According to r²SCAN, AlB6N7 (R3) has an average volume per atom of 9.4 Å3/atom.
At the GGA-PBEsol level, LiScPdGe (P-43m) (-1% biaxial strain in the (111) plane) shows an average volume per atom of 15.8 Å3/atom.
At the GGA-PBEsol level, the Mo-Fe-Pt compound MoFe2Pt3 (P4/mmm) ((001) in-plane biaxial strain of -1.6%) shows an average volume per atom of 13.7 Å3/atom.
At the rev-vdW-DF2 level, W2VS3Se3 (Cm) ((100) in-plane biaxial strain of -3%) shows an average volume per atom of 18.2 Å3/atom.
According to r²SCAN, Ta9Ir (C2/m) has an average volume per atom of 17.6 Å3/atom.
At the GGA-PBEsol level, the Ti-Nb-Ga compound TiNb3Ga4 (Pmm2) ((001) in-plane biaxial strain of +2%) shows an average volume per atom of 16.5 Å3/atom.
According to SOGGA, Zr4MoN4 (I4/m) has an average volume per atom of 12.4 Å3/atom.
At the r²SCAN level, alpha-Ga2O3 (R-3c) ((10-10) in-plane biaxial strain of +2.4%) shows an average volume per atom of 10.0 Å3/atom. When unstrained Ga2O3 (C2/m) is measured, the volume is 10.44 Å³/atom (273 K, diffraction).
According to GGA-PBEsol, AgSnSb (P3m1) (+1% biaxial strain in the (0001) plane) has an average volume per atom of 24.5 Å3/atom.
At the SevenNet-0+D3(BJ) (machine-learned potential) level, SnSi5N8 (F-43m) shows an average volume per atom of 9.2 Å3/atom.
According to MACE-MPA-0 (machine-learned potential), the Zr-Ag-Sn compound ZrAgSn (I4/mmm) has an average volume per atom of 21.6 Å3/atom.
According to MS-PBEl, Sn5Ge6C (P3m1) has an average volume per atom of 26.4 Å3/atom.
At the GGA-PBEsol level, Ti2AlC MAX phase (P6_3/mmc) (-3% axial strain in the [1-100] direction) shows an average volume per atom of 13.4 Å3/atom.
At the MACE-MPA-0 (machine-learned potential) level, Cs3Tl2GaO6 (C2/m) (+0.75% biaxial strain in the (010) plane) shows an average volume per atom of 17.9 Å3/atom.
At the r²SCAN level, the Mo-Ni compound MoNi7 (Fm-3m) ((001) in-plane biaxial strain of -1.5%) shows an average volume per atom of 11.0 Å3/atom.
According to PET-OMAD-S (machine-learned potential), Cu4ZnHgSn2Se6Te2 (Cm) (+1.5% axial strain in the [010] direction) has an average volume per atom of 24.8 Å3/atom.